C7H6CuN4 (Cmcm): theory against experiment

Volume
- calculated, r²SCAN+rVV10: 10.52 Å³/atom
- measured: 10.96 Å³/atom (298 K, diffraction)